{"compound": "LiIO₃", "space_group": "P6₃", "measured": "formation enthalpy -120.31 kcal/mol, or -1.0434 eV/atom (298 K)", "method": "r²SCAN0", "E_f [eV atom⁻¹]": -0.9}
{"compound": "calcite-type VBO3", "space_group": "R-3c", "measured": "volume 8.64 Å³/atom (diffraction)", "method": "r²SCAN+D3", "cell volume per atom [Å³/atom]": 9}
{"compound": "CdCl₂", "space_group": "R3̄m", "measured": "formation enthalpy -391.5 kJ/mol (C19, 298.15 K)", "method": "DFT-r2SCAN", "E_f [eV atom⁻¹]": -1.4}
{"compound": "rocksalt PbTe", "measured": "highest zone-centre phonon 31.46 cm⁻¹ (rocksalt, 296 K, inelastic neutron scattering)", "method": "OFR2", "remark": "without LO-TO splitting", "highest optical phonon frequency at Γ [cm^-1]": 39}
{"compound": "La₃Si₂", "space_group": "P4/mbm", "method": "DFT-PBE", "net magnetic moment μ [Bohr magnetons per atom]": 0.0}
{"compound": "monoclinic LaPO₄", "measured": "band gap 8.7 eV", "method": "DFT-HSE06", "calculated smallest direct gap [eV]": 7.59}
{"compound": "orthorhombic Fe₇C₃", "space_group": "Pnma", "measured": "volume 9.31 Å³/atom (diffraction)", "method": "revPBE+D3", "cell volume per atom [Å³/atom]": 9}
{"compound": "Ba6SbB3S12", "space_group": "P21/c", "measured": "volume 25.59 Å³/atom (293 K, diffraction)", "method": "B3LYP", "remark": "it relaxed far from the starting structure", "cell volume per atom [Å³/atom]": 28}
{"compound": "Ca₁₀Ge₁₆B₆O₅₁", "space_group": "Pba2", "system": "at the r²SCAN equilibrium geometry", "method": "r²SCAN0", "calculated bandgap energy [eV]": 6.1}
{"compound": "SbSBr", "space_group": "Pnma", "method": "r²SCAN-L", "E_f [eV atom⁻¹]": -0.5}
{"compound": "Heusler AlTiCo₂", "measured": "ordered moment 0.35 μB (for Co)", "method": "DFT-r2SCAN", "local spin moment on Co [Bohr magnetons]": 1.12}
{"compound": "Eu3S4", "space_group": "I-43d", "measured": "optical gap 1.7 eV (Th3P4 type, optical absorption edge)", "method": "DFT-HSE06", "calculated bandgap energy [eV]": 0.0}
{"compound": "cubanite (Fe₂CuS₃)", "measured": "a = 6.23, b = 11.12, c = 6.46 Å (diffraction, on the paper's own axes)", "method": "AM05", "remark": "it relaxed far from the starting structure", "lattice parameter along the a axis [angstrom]": 5.885, "lattice parameter b [angstrom]": 9.638, "lattice parameter c [angstrom]": 6.287}
{"compound": "K3Cu3Th2S7", "space_group": "Cmcm", "measured": "optical gap 2.49 eV (at an unstated temperature, by optical spectroscopy)", "method": "rVV10", "calculated bandgap energy [eV]": 1.4}
{"compound": "bertrandite (Be₄Si₂O₉H₂)", "method": "r²SCAN+D3", "E_f [eV atom⁻¹]": -2.7}
{"compound": "GaBa₂Se₄", "space_group": "P2₁/c", "method": "DFT (LDA)", "cell volume per atom [Å³/atom]": 29}
{"compound": "LaTe₃", "space_group": "Cmcm", "measured": "a = 4.404, c = 4.421 Å (single crystal, synchrotron X-ray diffraction, on the paper's own axes)", "method": "BLYP", "remark": "it relaxed far from the starting structure", "lattice parameter along the a axis [angstrom]": 4.545, "lattice parameter b [angstrom]": 39.731, "lattice parameter c [angstrom]": 4.537}
{"compound": "chalcopyrite GaAgS₂", "space_group": "I4̄2d", "measured": "formation enthalpy -302.8 kJ/mol (298 K, EMF)", "method": "revTPSS", "E_f [eV atom⁻¹]": -0.4}
{"compound": "C15 Ir₂Ho", "measured": "a = 7.49 Å (diffraction)", "method": "PBE0", "lattice parameter along the a axis [angstrom]": 7.492}
{"compound": "Zn₂P₂S₆", "space_group": "C2/m", "method": "MS2", "cell volume per atom [Å³/atom]": 21}
{"compound": "cubic CoO", "space_group": "Fm3̄m", "measured": "formation enthalpy -237.9 kJ/mol", "method": "r²SCAN+U", "E_f [eV atom⁻¹]": -1.2}
{"compound": "K₃B₆O₁₀Br", "space_group": "R3m", "measured": "a = 10.125, c = 8.869 Å (296 K, diffraction)", "method": "DFT-PBEsol", "lattice parameter along the a axis [angstrom]": 10.106, "lattice parameter c [angstrom]": 8.893}
{"compound": "beta-AuTi₃", "space_group": "Pm3̄n", "method": "MS2", "E_f [eV atom⁻¹]": -0.4}
{"compound": "ZrB₁₂", "space_group": "Fm3̄m", "measured": "a = 7.408 Å", "method": "revPBE+D3", "lattice parameter along the a axis [angstrom]": 7.322}
{"compound": "WCl₄", "space_group": "C2/m", "measured": "formation enthalpy -0.9185 eV/atom (298 K)", "method": "HSE06, corrected for spin-orbit coupling", "E_f [eV atom⁻¹]": -0.9}
{"compound": "α-MoO₃", "space_group": "Pnma", "method": "DFT-r2SCAN", "highest Γ phonon frequency (with NAC) [cm^-1]": 1061}
{"compound": "TiOBr", "space_group": "Pmmn", "method": "r²SCAN+U+rVV10", "local spin moment on Ti [Bohr magnetons]": 0.68}
{"compound": "Tl3PS4", "space_group": "Pnma", "measured": "a = 8.733, b = 10.849, c = 8.959 Å (diffraction, on the paper's own axes)", "method": "r²SCAN+D4", "lattice parameter along the a axis [angstrom]": 8.833, "lattice parameter b [angstrom]": 10.912, "lattice parameter c [angstrom]": 9.076}
{"compound": "permingeatite (Cu₃SbSe₄)", "measured": "volume 22.59 Å³/atom (diffraction)", "method": "DFT-r2SCAN", "cell volume per atom [Å³/atom]": 23}
{"compound": "NaCl-type SrTe", "system": "at the r2SCAN+rVV10 geometry", "measured": "smallest direct gap 3.6 eV (optical spectroscopy)", "method": "r²SCAN+rVV10 with independent particles and HSE06's gap, where absorption reaches 1 per μm", "remark": "by direct transitions alone, 0.82 eV above the indirect gap", "calculated Eg (optical) [eV]": 3.26}
{"compound": "L12 Rh₃Nb", "method": "revTPSS", "elastic tensor component C33 [GPa]": 448, "elastic tensor component C44 [GPa]": 207, "elastic tensor component C66 [GPa]": 207}
{"compound": "Mo₂FeBi₃O₁₂", "space_group": "C2/c", "method": "revPBE+D3", "remark": "D3 may have made this false", "high-frequency dielectric constant ε∞": 6.24}